We ran PET-OMAD-S (machine-learned potential) on In2ScYN4 (C2/m) and found that its bulk modulus is 173 GPa. We ran DFT-PBE on a Te substitutional on I in Sr2H3I (P-3m1) (1/4 substitution) (remark: doubtful) and found that its substitution energy is 1.50 eV. When the (110) surface of TlCuSe2 (I-42d) (film thickness 8.3 Å) is calculated with WC, the calculated band gap is 0.24 eV. When InScN2 (C2/m) is calculated with MACE-MPA-0 (machine-learned potential), the energy of formation is -0.83 eV/atom. We ran PBE+D3(BJ) on GaInSSe (R3m) and found that its calculated widest gap near the Fermi level is 0.526 eV and its calculated gap between filled and empty levels is 0.526 eV. When a neutral vacancy (site 4 of 4) in elemental silicon (Si) (C2/m) (relative to the pure elements, supercell of 48 atoms) is calculated with DFT-r2SCAN (remark: doubtful: it includes the strain energy of another functional's geometry), the defect formation energy is 3.35 eV. When the (0001) surface of dhcp cobalt metal (P6_3/mmc) (film thickness 9.9 Å) is calculated with PET-OMat-S (machine-learned potential), the surface energy is 2.13 J/m2. Experimentally, Co (Fm-3m) has a mean surface energy of 1.95 J/m² (solid-vapour, near melting point). When the (110) surface of B2 nickel monoaluminide (Pm-3m) (film thickness 12.3 Å) is calculated with DFT-PBE, the density of states within about 0.2 eV of the Fermi level is 0.490 states/eV per atom. We ran DFT-PBE on zirconium disulphide (ZrS2) (P2_1/c) and found that its calculated band gap is 0.57 eV. Experiment gives ZrS2 (P-3m1) a band gap of 1.78 eV (single crystal, optical absorption). We ran DFT-PBEsol on the (11-20) surface of BiAgBa (P6_3/mmc) (film thickness 7.4 Å) and found that its work function is 3.64 eV. We ran PET-OMat-S (machine-learned potential) on NiPtCo (I4mm) and found that its volume is 12.6 Å³/atom. We ran DFT-PBEsol on Al2In3P3As2 (Cm) and found that its energy of formation is -0.32 eV/atom. When Si2GeSn (R3m) is calculated with DFT-PBE, the energy of formation is 0.13 eV/atom. We ran RPBE on Ru2TaScSi2 (Pmn2_1) and found that its density of states within about 0.4 eV of the Fermi level is 0.515 states/eV per atom. We ran HSE06@PBE on the (100) surface of Ga4InP5 (Imm2) (film thickness 4.0 Å) and found that its ionization energy is 6.04 eV. We ran HSE06@PBE on the (001) surface of SrTe2 (Pa-3) (11.9 Å film) and found that its calculated smallest direct gap is 2.253 eV. When a P substitutional on C in zirconium sulfocarbide MAX phase (P6_3/mmc) (1/8 substitution) is calculated with DFT-r2SCAN, the lattice constant a is 3.468 Å, the lattice constant c is 12.22 Å, the mean distance from the doped site to its 6 nearest neighbours is 2.493 Å and the change in volume per atom is 2.516 %. When the (11-20) surface of MgGaAlO4 (R3m) (film thickness 4.8 Å) is calculated with DFT-PBE, the surface energy is 0.75 J/m2. We ran DFT-r2SCAN on a sheet of NbWS2Se2 (Cm) (1 layer) and found that its density of states within about 0.2 eV of the Fermi level is 0.483 states/eV per atom. When Ga2TeSe (R3m) is calculated with PBEsol+D3, the volume is 26.4 Å³/atom. When the (101) surface of alpha-cristobalite silicon(IV) oxide (P4_12_12) (film thickness 8.0 Å) is calculated with DFT (LDA), the mean distance to the nearest neighbour is 1.625 Å, the distance between the film's outermost nuclei is 5.244 Å and the shortest distance between two atoms is 1.597 Å. We ran DFT-PBEsol on PdTh (Pnma) and found that its energy of formation is -0.73 eV/atom. We ran TPSS on aluminium (Al) (Fm-3m) and found that its density of states within about 0.4 eV of the Fermi level is 0.414 states/eV per atom. When V4Fe4BiAs3 (P-43m) is calculated with DFT-PBEsol, the energy of formation is -0.31 eV/atom.